DFT results

ordered Rb₀.₂₅K₀.₇₅CuTe (space group #164) / r2SCAN meta-GGA / average volume per atom: 29.2 Å³ per atom
Cd₄Hg₃S₃Se₄ (space group #119) / r²SCAN+rVV10 / average volume per atom: 27.1 Å³ per atom
CuPt3O4 (space group Pmmm) / r2SCAN meta-GGA / average volume per atom: 12.4 Å³ per atom
TmPS (space group Pnma) / r²SCAN+rVV10 / average volume per atom: 18.8 Å³ per atom
Ge₃Hf₅ (space group #193) / r2SCAN meta-GGA / average volume per atom: 19.0 Å³ per atom
CsSc2Zr4N7 (space group P-6m2) / r²SCAN+rVV10 / average volume per atom: 13.3 Å³ per atom
LiSiTi (space group #194) / r2SCAN meta-GGA / average volume per atom: 14.8 Å³ per atom
ordered Hg₀.₆Zn₀.₄BeTe₂ (space group #122) / r2SCAN meta-GGA / average volume per atom: 27.1 Å³ per atom
AgCsHfTe₃ (space group #63) / r²SCAN+rVV10 / average volume per atom: 32.9 Å³ per atom
IrLaRuSi₂ (space group #119) / r2SCAN meta-GGA / average volume per atom: 17.8 Å³ per atom
H₁₂Pd₄Sr₃ (space group #123) / r2SCAN meta-GGA / average volume per atom: 11.0 Å³ per atom
Sb2TeSe2 (space group P-3c1) / r²SCAN+D4 / average volume per atom: 30.4 Å³ per atom [experiment: Sb2TeSe2 (R3m): volume = 28.79 Å³/atom (diffraction)]
zinc-blende ZnO / r2SCAN meta-GGA / average volume per atom: 11.8 Å³ per atom [experiment: ZnO (P63mc): volume = 11.90 Å³/atom (298 K, diffraction)]
BeCd₃S₄ (space group #121) / r2SCAN meta-GGA / average volume per atom: 22.1 Å³ per atom
In₃N₂Zr₇ (space group #65) / r2SCAN meta-GGA / average volume per atom: 19.1 Å³ per atom
Mg2VN3 (space group P-1) / r2SCAN meta-GGA / average volume per atom: 9.7 Å³ per atom